Computed values

DFT-r2SCAN run on KNa2BaH5 (#5) finished: net magnetization = 0.00 Bohr magnetons per atom
DFT-r2SCAN run on Ba3TiO5 (#140) finished: formation energy from the elements = -3.18 eV per atom
rev-vdW-DF2 run on Rb2O (#164) finished: volume per atom = 29.9 A^3/atom [experimental value: Rb2O (Fm-3m): volume = 25.52 Å³/atom (diffraction)]
DFT-r2SCAN run on Gd2Ir6B (Fm-3m) finished: formation energy from the elements = -0.64 eV per atom
HSE06 with spin-orbit coupling run on LiAuF6 (R-3) finished: calculated energy band gap = 4.29 eV
DFT-r2SCAN run on GaO(OH) (#160) finished: shallow-donor binding energy in the hydrogenic effective-mass approximation = 81.53 meV, hydrogenic donor radius = 10.4 angstrom, static dielectric constant for point-charge screening = 8.5
DFT-r2SCAN run on Sc2Pt2In (#127) finished: density = 10.38 g/cm^3, energy relative to the most stable decomposition products = 1 meV/atom, cohesive energy E_c = 5.51 eV per atom, DOS at the Fermi level = 0.51 per eV per atom
DFT-r2SCAN run on layered perovskite K2SrTa2O7 finished: density = 6.16 g/cm^3, energy relative to the most stable decomposition products = -44 meV/atom, cohesive energy E_c = 6.26 eV per atom
DFT-r2SCAN run on BaAg2ZrTe4 (#121) finished: net magnetization = 0.00 Bohr magnetons per atom
DFT-r2SCAN run on SrSm4S5F5 (#139) (remark: 4f moments left out) finished: net magnetization = 0.00 Bohr magnetons per atom
DFT-r2SCAN run on Cu2ScAlO4 (#12) finished: density = 4.82 g/cm^3, energy relative to the most stable decomposition products = 59 meV/atom, cohesive energy E_c = 5.73 eV per atom
DFT-r2SCAN run on BaPd2Ge2 (#139) finished: formation energy from the elements = -0.69 eV per atom
DFT-HSE06 run on Ca12MgO13 (R-3) finished: calculated energy band gap = 5.43 eV
VASP (PBEsol) run on GaSb, doped with 10^19.35 cm⁻³ Cd, grown at 690 °C with anion share 0.72 and 10^−2 bar of hydrogen, annealed at 450 °C finished: log10 hole carrier concentration (cm-3) = 19.53, acceptor ionization energy = 0.0115 eV, log10 of the compensating charge density in e/cm³ = 14.71, solute supersaturation Δμ = -0.467 eV
r2SCAN+rVV10 run on MgInAlO4 (#74) finished: density = 5.08 g/cm^3, energy relative to the most stable decomposition products = 44 meV/atom, cohesive energy E_c = 5.52 eV per atom
VASP (PBEsol with hybrid band edges) run on AlSb:Zn ([Zn] = 10^17.55 cm⁻³, growth temperature 400 °C, anion share 0) finished: log10 hole carrier concentration (cm-3) = 17.48, acceptor ionization energy = 0.0335 eV, log10 of the compensating charge density in e/cm³ = 12.57, solute supersaturation Δμ = -0.168 eV
HSE (32% exact exchange) with Kumagai-Oba charge correction run on carbon in +2%-strained Al32Ga12In4N48 finished: depth of the thermodynamic transition level ε(+/−) = 1.08 eV, effective U = 1.61 eV
B3LYP-D3(BJ) saddle energies with OrbMol vibrations in transition-state theory run on SiHCl3 at a temperature of 300 °C finished: log₁₀ S (selectivity for oxide) = -4.30
DFT-r2SCAN run on CaNdNi2 (Pmma) finished: formation energy from the elements = -0.16 eV per atom
an optimally tuned hybrid (PBE-based, with a spin-orbit correction) run on Mo3O2S7 (#38) finished: calculated E_g,dir − E_g,fund (OT hybrid functional) = 0.02 eV
DFT-r2SCAN run on CdZn26S27 (#216) finished: net magnetization = 0.00 Bohr magnetons per atom
r2SCAN+rVV10 run on RbNdTe4 (#125) (remark: 4f moments left out) finished: net magnetization = 0.00 Bohr magnetons per atom
RPBE run on Ho2NiSb2(001) surface (#115) finished: C adsorption energy (RPBE) = 3.74 eV, E_ads of CH3 (RPBE) = 1.22 eV, C adsorption energy minus CH3 adsorption energy (RPBE) = 2.52 eV
DFT-r2SCAN run on RbAc2Ag5Sn (#187) finished: net magnetization = 0.00 Bohr magnetons per atom